## In4GeS3 (space group I4/mmm)
HSE06 results
remark: doubtful: it includes the strain energy of another functional's geometry
ΔE_f: -0.32 eV per atom

## C3H6WN2O6 (space group P21/m)
HSE06 results
calculated minimum direct band gap: 4.947 eV

## Ta5Sb (space group P2/m, No. 10)
SCAN results
remark: doubtful: it includes the strain energy of another functional's geometry
ΔE_f: -0.08 eV per atom

## HfZrPtS3Se3 (space group Cm, No. 8)
LDA results
remark: doubtful: it includes the strain energy of another functional's geometry
ΔE_f: -1.11 eV per atom

## ordered BaSn0.75Ge2.25 (space group Cm, No. 8), uniaxially strained by +0.8% along [001]
r²SCAN results
unit cell dimension a: 11.56 Å
b lattice parameter: 11.34 Å
lattice constant c: 8.672 Å
density ρ: 6.049 g cm⁻³
⟨d_NN⟩: 2.825 Å
shortest center-to-vertex distance in the Ba coordination polyhedron: 3.381 Å

## TaRu8 (space group I4/mmm, No. 139)
MS-PBEl results
density of states within about 0.2 eV of the Fermi energy: 1.056 states/eV per atom

## ZrSe2 (space group R-3m, No. 166), at the lattice parameters of TiSe2
r2SCAN+D3(BJ) results
density of states within about 0.2 eV of the Fermi energy: 0.149 states/eV per atom
mean Fermi speed: 4.851 10⁵ m/s

## Sr2Mn2CP2 (space group C2/m)
r²SCAN results
atomic volume: 17.7 Å3/atom

## ordered Mg0.25Hg0.25Zn0.5Te0.25Se0.75 (space group Cm, No. 8), +1.5% isotropic strain within the (001) plane
HSE06 results
unit cell dimension a: 8.523 Å
b lattice parameter: 8.580 Å
lattice constant c: 7.304 Å
density ρ: 5.509 g cm⁻³
⟨d_NN⟩: 2.551 Å
shortest center-to-vertex distance in the Mg coordination polyhedron: 2.574 Å

## Ag3Zn8 (space group C2/m, No. 12)
PET-OMat-S (machine-learned potential) results
remark: without LO-TO splitting
highest phonon wavenumber at q = 0 (without LO–TO splitting): 161 1/cm

## Mg5AgIn (space group P4/mmm, No. 123)
MACE-MPA-0 (machine-learned potential) results
K_0: 38 GPa

## MgLa2FeS6 (space group R-3, No. 148)
r²SCAN results
density of states within about 0.2 eV of the Fermi energy: 0.228 states/eV per atom
spin polarisation in the vicinity of the Fermi level: 73.06 %
highest spin magnetic moment among all atomic sites: 3.480 Bohr magnetons

## Ba2MnMoO6 (space group Fm-3m, No. 225)
GGA-PBEsol results
C44: 94.06 GPa
highest spin magnetic moment among all atomic sites: 3.603 Bohr magnetons
experiment: ordered moment 4.04 μB (cubic rock-salt-ordered double perovskite, powder, for Mn, neutron diffraction)

## ordered MnAl1.5Ga1.5 (space group C222, No. 21)
r²SCAN results
density of states within about 0.2 eV of the Fermi energy: 0.381 states/eV per atom
spin polarisation in the vicinity of the Fermi level: 20.64 %
highest spin magnetic moment among all atomic sites: 2.607 Bohr magnetons

## Ba3HfMn2O9 (space group P-3m1, No. 164), sheared by +1.5% between the [0001] and [11-20] axes
PBEsol+DMFT results
calculated VBM–CBM gap: 1.71 eV

## Li4HF3 (space group Pm-3m, No. 221)
r²SCAN results
atomic volume: 7.9 Å3/atom

## LaMnSbO6 (space group P312, No. 149), +2% isotropic strain within the (0001) plane
PBEsol+DMFT results
largest lasting magnetic moment of any d shell in the paramagnetic regime: 2.991 Bohr magnetons
largest unscreened (instantaneous) d-shell local moment: 3.189 Bohr magnetons

## ordered Cd0.5Zn0.5S0.5Se0.5 (space group P2/m, No. 10)
r²SCAN results
atomic volume: 19.7 Å3/atom

## Hg5CrNi2O8 (space group P4/mmm)
HSE06 results
remark: doubtful: it includes the strain energy of another functional's geometry
ΔE_f: -0.53 eV per atom

## K2CuAuC4 (space group P4/mmm), on the lattice of Rb2CuAuC4
DSH results
calculated VBM–CBM gap: 4.30 eV

## Cu2HgSnSe4 (space group I-4, No. 82)
PET-MAD-S 1.6 (machine-learned potential) results
atomic volume: 24.7 Å3/atom
experiment: Cu2HgSnSe4 (I-42m): volume 24.25 Å³/atom (diffraction)

## ordered Zr0.5Ti0.5PdSi (space group R3m, No. 160)
HSEsol results
calculated VBM–CBM gap: 1.11 eV

## Pb2Sn2ZnS5 (space group R3m, No. 160)
BEEF-vdW results
density of states within about 0.2 eV of the Fermi energy: 0.026 states/eV per atom

## LaIr2Zn2 (space group I4/mmm, No. 139)
HSE06 results
atomic volume: 18.7 Å3/atom

## Sc4SnSe3 (space group Cmmm), -2.25% biaxial strain in the (010) plane
GGA-PBEsol results
atomic volume: 20.1 Å3/atom

## Pt7Ni4 (space group P-1, No. 2)
TM results
remark: doubtful: it includes the strain energy of another functional's geometry
ΔE_f: -0.04 eV per atom

## C2H7NS (space group Cc, No. 9)
rVV10 results
ΔE_f: -0.22 eV per atom

## Hf3Rh2AuAl3 (space group P-62m, No. 189)
optB88-vdW results
density of states within about 0.2 eV of the Fermi energy: 0.307 states/eV per atom

## PtAg3 (space group I4/mmm, No. 139)
r²SCAN results
density ρ: 12.93 g cm⁻³
⟨d_NN⟩: 2.856 Å
unit cell dimension a: 4.084 Å
lattice constant c: 7.985 Å
avg. NN distance at the Ag site (12 neighbors): 2.866 Å

## Zr2FeIr2CoAl2 (space group P-4m2, No. 115)
GGA-PBEsol results
net magnetization: 0.10 μ_B/atom

## Ge2H12Al2N2 (space group P21/c, No. 14)
r2SCAN+rVV10 results
directionally averaged hole effective mass (harmonic mean): 1.478 m_e

## CsNa2VO4 (space group I-42m)
SCAN+rVV10 results
ΔE_f: -2.42 eV per atom